Simulation summary

antifluorite magnesium silicide was studied in LDA, where its mean atomic volume equals 20 A^3/atom. When it is measured, the volume is 21.34 Å³/atom (diffraction).
Within LDA, Zr$_{2}$Se (space group P4/nmm) is found to have a mean atomic volume of 20 A^3/atom. As measured, Zr2Se (Pnnm) has a volume of 19.91 Å³/atom (diffraction).